First-principles data

[PBE0@PBE] wurtzite cadmium sulfide(10-10) slab (P6_3mc), 10.7 Å film: calculated E_gap = 3.08 eV [experiment: bulk CdS (wurtzite, P63mc): band gap = 2.42 eV (at Γ)]
[DFT-r2SCAN] Pb3Se2Te (Immm), (001) surface, 6.6 Å film: mean nearest-neighbour (NN) spacing = 3.084 Å, film thickness (nucleus to nucleus) = 4.377 Å, minimum nearest-neighbour distance = 3.048 Å
[PBE+D3(BJ)] BiSb7Te12 (R3m): cell parameter a = 8.556 Å, c-axis length = 29.77 Å, D_calc = 6.842 g/cc, mean nearest-neighbour (NN) spacing = 3.024 Å, average layer spacing d_avg = 9.924 Å
[DFT-PBE] CdZn7S4Se3Te (Pm): conduction-band effective mass = 0.11 m₀
[PBEsol+D3] MgGeAs2 (Pna21), (010) surface, 4.2 Å film: calculated direct gap Eg,dir = 1.296 eV
[DFT-PBE] tetragonal strontium titanate(100) slab, 11.1 Å film: E_vac − E_CBM = 3.69 eV [experiment: SrTiO3 (perovskite, Pm-3m): electron affinity = 4.1 eV (single crystal)]
[SCAN] NbV2TaO10 (Amm2) (remark: doubtful: it includes the strain energy of another functional's geometry): formation energy per atom = -2.68 eV/atom
[PW91] GeSe2 (Fdd2), (010) surface, 16.1 Å film (remark: doubtful: it includes the strain energy of another functional's geometry): surface energy γ = 0.18 J/m^2
[DFT (LDA)] La2Si3O9 (P6_3/m), neutral missing lanthanum atom (VLa), 28-atom cell, from the pure elements: E_form = 15.78 eV
[DFT-PBEsol] zirconium titanate(010) slab (P2/c), 11.0 Å film: mean nearest-neighbour (NN) spacing = 1.911 Å, film thickness (nucleus to nucleus) = 9.724 Å, minimum nearest-neighbour distance = 1.837 Å
[DFT-PBE] AlGa2InP4 (C2): volume = 22.5 A^3/atom
[revPBE] MoGeSi(110) slab (I4mm), 11.6 Å film: electron work function = 4.18 eV
[PET-OMat-S (machine-learned potential)] TiZrN2(11-20) slab (P-6m2), 7.7 Å film: surface energy γ = 2.08 J/m^2
[rev-vdW-DF2] CoPtSi4(11-20) slab (R-3m), 7.7 Å film (remark: doubtful: it includes the strain energy of another functional's geometry): surface energy γ = 1.54 J/m^2
[DFT-PBEsol] WGeSi (P4/nmm), neutral H interstitial, 24-atom cell: maximum change in position of a host atom = 0.141 Å
[DFT-PBE] Nb3Te4 (P63/m), (0001) surface, 5.5 Å film: mean nearest-neighbour (NN) spacing = 2.736 Å, film thickness (nucleus to nucleus) = 4.247 Å, minimum nearest-neighbour distance = 2.650 Å
[SevenNet-l3i5 (machine-learned potential)] CrTiC2 (R-3m), neutral nitrogen interstitial defect (N_i), 28-atom cell, from the pure elements: E_form = 2.77 eV
[DFT-PBEsol] Co8GeSi7 (R3): cell parameter a = 6.229 Å, c-axis length = 15.31 Å
[DFT-r2SCAN] indium(I) chloride (Cmcm), substitutional tellurium impurity at the chlorine site (TeCl), 1 in 12: calculated widest gap in the density of states around EF = 0.858 eV, calculated electronic gap between occupied and empty levels = 0.000 eV
[DFT-PBEsol] PbBaS2 (R-3m): modulus of rigidity (Hill average) = 27.13 GPa, aggregate Young's modulus Y (VRH) = 69.49 GPa, elastic stiffness coefficient c11 = 85.89 GPa, elastic stiffness coefficient c12 = 28.76 GPa, elastic stiffness coefficient c13 = 42.22 GPa
[PBE+D3(BJ)] Pt2Se3Te (P3m1), nanosheet, 2 layers: cleavage energy Ecl = 0.81 J/m^2
[rev-vdW-DF2] tin monoxide (Pbcm): formation energy per atom = -1.41 eV/atom [experiment: SnO (P4/nmm): formation enthalpy = -286.2 kJ/mol (298 K)]
[DFT-r2SCAN] Cu2Ni(010) slab (Immm), 14.1 Å film: mean nearest-neighbour (NN) spacing = 2.468 Å, film thickness (nucleus to nucleus) = 12.31 Å, minimum nearest-neighbour distance = 2.452 Å
[HSE03] γ-CuI (F-43m), (110) surface, 14.7 Å film: ionisation energy = 5.43 eV [experiment: CuI (F-43m): ionisation energy = 6 eV (photoemission threshold)]
[revPBE] Al2PAs (R3m) (remark: doubtful: it includes the strain energy of another functional's geometry): formation energy per atom = -0.55 eV/atom
[DFT (LDA)] germanium carbide, neutral missing germanium atom (VGe) in a sheet, 32-atom cell: electron work function = 5.10 eV
[DFT-r2SCAN] O3-type sodium chromium disulfide(11-20) slab, 8.8 Å film: surface energy γ = 0.97 J/m^2
[DFT-PBEsol] BiSbP2O10 (P-1): formation energy per atom = -1.51 eV/atom
[RPBE] AgMgN(010) slab (Pnma), 3.6 Å film (remark: doubtful: so small a gap may close between the k-points): calculated E_gap = 0.09 eV
[DFT-PBE] PtRu2 (Immm): volume = 14.4 A^3/atom
[PBEsol+SOC] Zr3RuW2Si3, (010) film, about 12 Å thick ({10-10} on the underlying hexagonal axes), with Pt for the outermost Si: electron work function = 4.21 eV
[PET-OMAD-S (machine-learned potential)] bismuth oxyselenide(101) slab (I4/mmm), 7.4 Å film: surface energy γ = 0.49 J/m^2